Calculated properties

Within PET-OMAD-S+D3(BJ) (machine-learned potential), hexagonal NaSSeV (P-6m2, hexagonal) (remark: without LO-TO splitting) is found to have a highest optical phonon frequency at Γ of 447 cm^-1.

As measured, GeSe (gamma, hexagonal layered, P63mc) has a highest zone-centre phonon of 269 cm⁻¹ (Raman spectroscopy). rhombohedral germanium selenide was studied in PW91 (remark: without LO-TO splitting), where its highest optical phonon frequency at Γ equals 154 cm^-1.

monoclinic LaYO$_3$ (lanthanum yttrium oxide) (C2/m, monoclinic) was studied in DFT-PBEsol, where its hole effective mass (harmonic mean over directions) equals 1.918 m_0.

Measurements on Al0.5In0.5N (alloy, wurtzite, P63mc) find an optical gap of 2.56 eV (film, sputtered on sapphire, degenerate n-type 10^20-10^21 cm-3, Burstein-Moss shifted). Within DFT-PBE, InAlN2 (Pmc21) (+2.4% biaxial strain in the (001) plane, other dimensions held) is found to have a theoretical energy band gap of 1.11 eV.